* tetragonal YVAs2 [P4/mmm]: rSCAN net magnetic moment 0.00 μB per atom
* monoclinic PbHgSe2 [Cm]: r2SCAN+rVV10 volume 29.1 Å³ per atom
* alpha-GeSe [Pnma]: GW (G0W0@PBE) calculated band gap 1.13 eV [expt.: band gap = 1.1 eV (orthorhombic, indirect)]
* monoclinic ordered Ge0.125Si0.875C [Pm]: r2SCAN hole mass (harmonic mean over directions) 0.651 m_e
* rutile HfO2 [P42/mnm], +3% uniaxial strain along [110]: PBEsol volume 12.6 Å³ per atom [expt.: unstrained HfO2 (P21/c): volume = 11.53 Å³/atom (diffraction)]
* L12 YIn3: PET-OMAD-S (machine-learned potential) bulk modulus 60 GPa
* orthorhombic Cu2Zn3O5 [Imm2]: AM05 density of states within about 0.2 eV of the Fermi level 0.654 states/eV per atom, largest spin moment on one atom 0.000 μB
* orthorhombic In3P2As [C2221]: PBEsol+D3 shear modulus (Hill average) 29.08 GPa, Young's modulus (Hill average) 75.78 GPa, highest zone-centre vibration of the computed cell 330.0 cm⁻¹, energy relative to the C222 order -1.277 meV/atom, Poisson's ratio (Hill average) 0.303, Vickers hardness (empirical estimate) 4.392 GPa
* tetragonal ZrOS, (001) plane strained biaxially by -1.5%: PBEsol hole mass (harmonic mean over directions) 0.480 m_e
* monoclinic SnPtS4 [P2/m]: PBE+D3(BJ) hole mass (harmonic mean over directions) 0.499 m_e
* L-SbOF: PBE+D3(BJ) lattice constant a 8.725 Å, lattice constant b 4.121 Å, density 5.279 g/cm³, mean distance to the nearest neighbour 2.016 Å, shortest distance from Sb to another atom 2.008 Å [expt.: a = 8.873, b = 4.099, c = 5.483 Å (diffraction, on the paper's own axes)]
* trigonal TaSi5C6 [P3m1]: PBEsol formation energy -0.13 eV per atom
* orthorhombic PtPdBr8 [Imm2]: PET-MAD-S 1.6 (machine-learned potential) formation energy -0.38 eV per atom
* Ti2CS MAX phase, at a pressure of 8 GPa: LDA volume 11.4 Å³ per atom [expt.: Ti2CS (P63/mmc) at ambient pressure: volume = 12.49 Å³/atom (diffraction)]
* cristobalite-type BPO4, (001) plane strained biaxially by -3%: GW (G0W0@LDA) calculated smallest direct gap 10.77 eV
* PdFeCoNi [Pmm2]: r2SCAN net magnetic moment 1.47 μB per atom [expt.: PdFeCoNi (alloy, Fm-3m): saturation moment per atom = 1.453 μB (50 K, isothermal magnetization)]